First-principles data

Formula & Space group & Case & Functional & Theoretical band-gap energy [eV] & measured \\
\hline
lithium aluminum selenide(010) surface & Pna2₁ & 8.3 Å thick & DFT-r2SCAN & 3.52 & bulk LiAlSe2 (Pna21): band gap 3.6 eV (powder, optical band gap) \\